* strontium orthogermanate (Ama2), substitutional F on the O site (site 1 of 3), substitution level 1/24: PBEsol length of lattice vector a 7.846 Å, length of lattice vector b 9.388 Å, unit-cell parameter c 5.845 Å, lattice volume change on a per-atom basis 0.576 %
* Cu2HgSnS4 (Pmn21): r2SCAN length of lattice vector a 7.855 Å, length of lattice vector b 6.736 Å, unit-cell parameter c 6.450 Å
* Ga2Al2N3As (Cm): r2SCAN length of lattice vector a 22.58 Å, length of lattice vector b 3.329 Å, unit-cell parameter c 5.878 Å
* Ba2SrTeO6 (R-3), substitutional Rb on the Sr site, substitution level 1/4: r2SCAN length of lattice vector a 6.182 Å, unit-cell parameter c 14.74 Å, average bond length at the dopant site (6 nearest neighbors) 2.571 Å, lattice volume change on a per-atom basis 2.218 %
* Heusler MnCo2Si (Fm-3m), Mg substituting for Si, 1 in 8: r2SCAN length of lattice vector a 5.603 Å, average bond length at the dopant site (8 nearest neighbors) 2.501 Å, lattice volume change on a per-atom basis 0.959 %
* Ga5AlAs4Sb2 (P3m1): r2SCAN length of lattice vector a 4.108 Å, unit-cell parameter c 20.34 Å
* Fe3Co3Ni4 (P3m1), substitutional Cu on the Ni site (next to 3 Fe and 9 Ni), Cu doping level: 25%: PBEsol length of lattice vector a 2.463 Å, unit-cell parameter c 20.33 Å, average bond length at the dopant site (12 nearest neighbors) 2.497 Å, lattice volume change on a per-atom basis 0.815 %
* α-germanium(II) sulfide: r²SCAN+rVV10 length of lattice vector a 10.59 Å, length of lattice vector b 3.605 Å, unit-cell parameter c 4.414 Å, crystal density 4.128 g/cc, avg. NN distance r_NN 2.423 Å, avg. interlayer spacing 5.293 Å [measured: a = 10.44, b = 3.65, c = 4.3 Å (diffraction, on the paper's own axes), density = 4.2 g/cm³ (orthorhombic, B16 type)]
* Pt3Bi4Te2 (P31m), substitutional Br on the Te site, substitution level 1/6: r2SCAN length of lattice vector a 7.117 Å, unit-cell parameter c 5.533 Å, average bond length at the dopant site (3 nearest neighbors) 2.782 Å, lattice volume change on a per-atom basis -0.300 %
* ZrTiPt2Pd4 (P4/mmm): r2SCAN length of lattice vector a 3.933 Å, unit-cell parameter c 3.999 Å, crystal density 12.81 g/cc, avg. NN distance r_NN 2.758 Å, mean bond length at the Zr site for 12-fold coordination 2.812 Å, mean bond length at the Ti site for 12-fold coordination 2.782 Å
* Cd3HgS4 (P-43m), substitutional Au on the Cd site, substitution level 1/12: r2SCAN length of lattice vector a 5.883 Å, average bond length at the dopant site (4 nearest neighbors) 2.477 Å, lattice volume change on a per-atom basis -0.858 %
* Pd8AgGa2 (C2/m): r2SCAN length of lattice vector a 13.74 Å, length of lattice vector b 4.027 Å, unit-cell parameter c 6.332 Å, crystal density 11.07 g/cc, avg. NN distance r_NN 2.568 Å, angle between the a and c axes of the conventional cell 109.9 degrees